Simulation summary

We ran hybrid DFT (HSE06) on MgO (space group Fm-3m) and found that its calculated widest band gap in the vicinity of the Fermi level is 6.481 eV and its calculated occupied-unoccupied gap is 6.481 eV. When it is measured, the band gap is 7.67 eV (ground-state structure, not zinc-blende).
When a 2D form of 2H-MoTe2 (space group P63/mmc) (3 layers thick) is calculated with HSE06@PBE, the calculated energy band gap is 1.2 eV. In experiments on MoTe2 (P63/mmc), the optical gap is 1.1 eV (nanostructure, 1 layer, absorption spectrum).
We ran DFT (PBEsol) on Cd substituting for Au (next to 4 Ag and 8 Cu) in Au2Ag3Cu3 (space group P4mm) (1 in 8) and found that its electronic DOS in a window of about ±0.4 eV centered on the Fermi energy is 0.270 states/eV per atom.
When Ag2Cu3Al5 (space group C2/m) is calculated with revPBE+D3(BJ), the electronic DOS in a window of about ±0.2 eV centered on the Fermi energy is 0.217 states/eV per atom.
When a neutral H vacancy (site 1 of 2) in a sheet of MgH4ZnO4 (20-atom cell) is calculated with DFT (PBE), the thickness d from the bottommost to the topmost atom is 4.038 Å, the mean outward displacement of first-shell atoms from the defect site is 0.073 Å and the largest displacement magnitude among host-lattice atoms is 0.108 Å.
We ran DFT (PBEsol) on the Sr_La defect in LaYScAlO6 (space group R3) (1-in-4 replacement) (remark: doubtful: it includes the strain energy of another functional's geometry) and found that its substitutional energy is 3.4 eV.
We ran DFT-LDA on Li2Fe2PAs (space group Cmm2) (+1% biaxial strain in the (110) plane) and found that its electronic DOS in a window of about ±0.4 eV centered on the Fermi energy is 0.537 states/eV per atom.
When GaBNP (space group Pmn21) is calculated with DFT (PBEsol), the Θ_D (elastic) is 760.8 K.
We ran revPBE+D3 on the Vac_Al[0] defect in GaAlN2 (space group P3m1) (36 atoms/cell) and found that its highest spin magnetic moment among all atomic sites is 0.241 μB.
We ran DFT-LDA on a 2D form of PbSeO3 (space group P21/m) (2 layers thick) and found that its calculated direct gap E_g,dir is 3.049 eV. In experiments on bulk PbSeO3 (P21/m), the band gap is 3.17 eV.
We ran DFT (PBE) on PtCoO2 (space group R-3m) and found that its mean atomic volume is 11 Å^3/atom.
We ran DFT (r2SCAN) on Mg2Hg2Se2TeS (space group Pm) and found that its mean atomic volume is 28 Å^3/atom.